Calculated properties

According to LDA, Mn3Sn intermetallic in P63/mmc has an elastic constant C33 of 364 GPa, an elastic constant C44 of 30.9 GPa and an elastic constant C66 of 85.3 GPa. When it is measured, the C33 is 165.3 GPa (hexagonal kagome, antiferromagnetic, single crystal, 300 K, resonant ultrasound spectroscopy), the C44 is 52 GPa (hexagonal kagome, antiferromagnetic, single crystal, 300 K, resonant ultrasound spectroscopy) and the C66 is 50.8 GPa (hexagonal kagome, antiferromagnetic, single crystal, 300 K, resonant ultrasound spectroscopy).